| Crystal | Space group | Case | Theory | Remark | Result | observed |
|---|---|---|---|---|---|---|
| Ba₃SrO₄ | Cmmm, No. 65 | S replacing O (S_{O}) (next to 4 Ba and 2 Sr), with 25% sulfur | r²SCAN | - | calculated largest gap near EF 2.781 eV; calculated energy gap between occupied and unoccupied states 2.781 eV | - |
| chalcopyrite AgAlSe2 | I-42d | Zr substituting for Al, 1 in 10 | r2SCAN0 | - | calculated largest gap near EF 1.855 eV; calculated energy gap between occupied and unoccupied states 1.520 eV; net spin magnetisation per cell 1 μB; largest on-site spin moment 0.663 μB | undoped AgAlSe2 (I-42d): band gap = 2.55 eV |
| AgH₂SO₅ | P1̄, No. 2 | neutral Ag vacancy (V_{Ag}) (site 2 of 2), 36-site supercell | r²SCAN | doubtful: the cells may be in different spin or electronic states, so their differences needn't come from the stated change | calculated largest gap near EF 4.126 eV | - |
| Sb₆S₂Te₇ | C2/m, No. 12 | I replacing Te (I_{Te}) (site 2 of 4), 1/21 substitution | HSE06 | doubtful: the cells may differ in a second way, such as a distortion that only some of them made, so their differences needn't come from the stated change | calculated largest gap near EF 0.683 eV | - |
| chalcopyrite AgAlTe₂ | - | Li replacing Al (Li_{Al}), 1/8 substitution | HSE06 | - | calculated largest gap near EF 2.066 eV; calculated energy gap between occupied and unoccupied states 0.000 eV | undoped AgAlTe2 (chalcopyrite, I-42d): band gap = 2.27 eV (300 K) |
| Pt₃NiO₈ | - | nanosheet | HISS | - | calculated largest gap near EF 2.931 eV; calculated energy gap between occupied and unoccupied states 2.931 eV | - |
| Ba₂HgAsSb | P1̄, No. 2 | neutral Ba vacancy (V_{Ba}) (8-fold site), 30-site supercell | M05-2X | - | calculated largest gap near EF 1.488 eV; calculated energy gap between occupied and unoccupied states 0.000 eV | - |
| BaAg₂SiSTe₃ | Cm, No. 8 | Ge replacing Si (Ge_{Si}), 1/4 substitution | HSE06 | - | calculated largest gap near EF 1.349 eV; calculated energy gap between occupied and unoccupied states 1.349 eV | - |
| CsCdVCl6 | P312 | neutral Xe interstitial, 27-atom cell | r2SCAN+D3(BJ) | - | calculated largest gap near EF 1.016 eV; calculated energy gap between occupied and unoccupied states 0.899 eV | - |
| Zr₂Sn₂S₃Se₅ | P3m1, No. 156 | - | LDA | - | calculated largest gap near EF 0.282 eV; calculated energy gap between occupied and unoccupied states 0.282 eV | - |
| SrBi2S4 | R-3m | Pb substituting for Bi, 1 in 8 | DD-RSH-CAM | - | calculated largest gap near EF 1.111 eV; net spin magnetisation per cell 1 μB; largest on-site spin moment 0.143 μB | - |
| ScAl₂N₃ | I4̄m2, No. 119 | - | CAM-B3LYP | - | calculated largest gap near EF 6.788 eV; calculated energy gap between occupied and unoccupied states 6.788 eV | - |
| GaSF | - | nanosheet | PBEsol | - | calculated largest gap near EF 3.686 eV; calculated energy gap between occupied and unoccupied states 3.686 eV | - |
| K2RuO2F4 | C2/m | neutral K vacancy, 36-atom cell | r²SCAN | - | calculated largest gap near EF 1.235 eV; calculated energy gap between occupied and unoccupied states 0.000 eV | - |
| CaP | P6̄2m, No. 189 | - | vdW-DF3-opt1 | - | calculated largest gap near EF 0.336 eV; calculated energy gap between occupied and unoccupied states 0.336 eV | - |
| Al₈As₃Sb₅ | Pm, No. 6 | Bi replacing Sb (Bi_{Sb}) (site 2 of 4), 1/20 substitution | N12-SX | - | calculated largest gap near EF 1.401 eV; calculated energy gap between occupied and unoccupied states 1.401 eV | - |
| Cd₃Hg₄Te₇ | Cm, No. 8 | In replacing Hg (In_{Hg}) (site 1 of 4), 1/8 substitution | HSE06 | - | calculated largest gap near EF 0.398 eV; calculated energy gap between occupied and unoccupied states 0.000 eV | - |
| Al₂B₅N₇ | R3m, No. 160 | C replacing N (C_{N}) (site 4 of 7), with 3.57% carbon | HLE16 | - | calculated largest gap near EF 3.498 eV; calculated energy gap between occupied and unoccupied states 0.000 eV | - |
| Mg₂Zn₄SSe₅ | P3m1, No. 156 | - | HSE06 | - | calculated largest gap near EF 2.690 eV; calculated energy gap between occupied and unoccupied states 2.690 eV | - |
| Sr₃CaF₈ | I4/mmm, No. 139 | - | B3PW91 | - | calculated largest gap near EF 9.374 eV; calculated energy gap between occupied and unoccupied states 9.374 eV | - |
| Sb4SeTe5 | Cm | neutral Se-on-Te antisite (site 3 of 5), 30-atom cell | HSE06+D3 | - | calculated largest gap near EF 0.510 eV; calculated energy gap between occupied and unoccupied states 0.510 eV | - |
| chalcopyrite CuGaSe₂ | I4̄2d, No. 122 | - | rSCAN | - | calculated largest gap near EF 0.549 eV; calculated energy gap between occupied and unoccupied states 0.549 eV | band gap = 1.68 eV (chalcopyrite) |
| W₂Mo₂S₅Se₃ | Cm, No. 8 | Sb replacing S (Sb_{S}) (site 5 of 5), with 20% antimony | r2SCAN+rVV10 | - | calculated largest gap near EF 0.506 eV; calculated energy gap between occupied and unoccupied states 0.000 eV | - |
| Li₂HfBr₆ | P3̄1m, No. 162 | neutral F interstitial (Fᵢ), 27-site supercell | DD-PBE0 | - | calculated largest gap near EF 2.524 eV; calculated energy gap between occupied and unoccupied states 2.385 eV; net spin magnetisation per cell 1 μB; largest on-site spin moment 0.463 μB | - |
| LiNbO3-type ZnGeO3 | R3c | Ag substituting for Ge, 1 in 8 | HSE06 | - | calculated largest gap near EF 1.786 eV; calculated energy gap between occupied and unoccupied states 0.707 eV; net spin magnetisation per cell 1 μB; largest on-site spin moment 0.327 μB | - |
| InGaN₂ | Amm2, No. 38 | Ge replacing In (Ge_{In}) (site 2 of 3), 1/8 substitution | HSE06 | - | calculated largest gap near EF 1.261 eV; calculated energy gap between occupied and unoccupied states 0.000 eV | In0.5Ga0.5N (alloy, wurtzite, P63mc): band gap = 1.75 eV (film, 295 K, optical absorption) |
| CuGeO₃ | - | nanosheet | r2SCAN+rVV10 | - | calculated largest gap near EF 1.260 eV; calculated energy gap between occupied and unoccupied states 1.260 eV | - |
| MgBeZnTe3 | P3m1 | - | PBE0-1/3 | - | calculated largest gap near EF 4.040 eV; calculated energy gap between occupied and unoccupied states 4.040 eV | - |
| Na2GaI3 | C2/m | - | RS-DDH | - | calculated largest gap near EF 3.956 eV; calculated energy gap between occupied and unoccupied states 3.956 eV | - |
| In4Se3S | Pmm2 | Ge substituting for In (site 4 of 4), 1 in 16 | HSE06+D3(BJ) | doubtful | calculated largest gap near EF 0.288 eV; net spin magnetisation per cell 0.500 μB; largest on-site spin moment 0.079 μB | - |
| zircon (ZrSiO₄) | - | Be replacing Si (Be_{Si}), 1/8 substitution | HSE06 | - | calculated largest gap near EF 4.736 eV; net spin magnetisation per cell 2 μB; largest on-site spin moment 0.382 μB | undoped ZrSiO4 (body-centred tetragonal, I41/amd): band gap = 6.5 eV (approximate experimental value) |
| In₂SnTeO₈ | Cmmm, No. 65 | - | r2SCAN0 | - | calculated largest gap near EF 3.602 eV; calculated energy gap between occupied and unoccupied states 3.602 eV | - |